1. CdSb-type ZnSb, +2% uniaxial strain along [100], other dimensions held: DFT (r2SCAN) (remark: without LO-TO splitting) highest optical phonon frequency at Γ 193 cm^-1; vs experiment: unstrained ZnSb (orthorhombic, Pbca): highest zone-centre phonon = 195 cm⁻¹ (single crystal, infrared reflectivity)
2. barium zirconium niobium oxide Ba2ZrNbO6 (P4/mmm): AM05 N(E) within ~0.2 eV of EF 0.226 states/eV per atom
3. tungsten titanium nitride WTiN (Pmn2_1): DFT (PBEsol) formation energy per atom -0.98 eV per atom
4. scandium copper selenide ScCu3Se3 (R-3), at 15 GPa: vdW-DF harmonic mean of the directional hole effective masses 0.304 m_0